First-principles data

[HSE] B3 BeSe: mean atomic volume = 17 Å³/atom
[r²SCAN+rVV10] Hf2ReAl(210) (Fm-3m, No. 225): electron work function = 4.0 eV
[band alignment (HSE06, as a correction to r²SCAN+rVV10)] TlIF4(001) (P4/m, No. 83), against: CdTe: HSE06 conduction band offset relative to CdTe = 1.63 eV, hole barrier height Φh from CdTe (HSE06) = 0.60 eV, minimum band offset relative to CdTe (HSE06) = 0.60 eV
[r²SCAN] SrCu (P63/mmc, No. 194): crystallographic density Dx = 4.02 g/cm^3, energy above the convex hull of competing phases = -29 meV per atom, cohesive energy = 2.92 eV/atom, total density of states (TDOS) at EF = 0.51 per eV per atom
[HSE (33% exact exchange) defect energies in mass action] InP, doped with 10^17.8 cm⁻³ Mg, grown at 950 °C with anion share 0.7: log10 hole carrier concentration (cm-3) = 17.73, decimal logarithm of the compensation charge density in cm⁻³ = 15.81
[GGA-PBE] IrSi (Cmcm, No. 63): formation enthalpy = -0.2 eV/atom [experiment: IrSi (Pnma): formation enthalpy = -128.8 kJ/mol (powder, high-temperature direct synthesis calorimetry)]
[GGA-PBEsol] Al4AsSb3 on GaSb at +0% strain, cation first: barrier strain magnitude = 1.24 %
[RPBE] zuktamrurite (FeP2), (101) surface: RPBE adsorption energy of H = -0.25 eV
[r²SCAN+rVV10] Tl2PdCl3F (Amm2, No. 38): mean atomic volume = 26 Å³/atom
[PBEsol] Si: silicon with 2 Si added, in charge state +2, structure 2aec1e: E_rel (start = 0) = -0.66 eV
[HSE06+D3] chalcopyrite CuGaTe2 (I-42d, No. 122): formation enthalpy = -0.3 eV/atom [experiment: formation enthalpy = -0.4358 eV/atom]
[GGA-PBEsol] 10 µm of 2H-AlGa3N4, doped to 1e16 cm⁻³: mixing energy relative to the binary end members = 4.1 meV per atom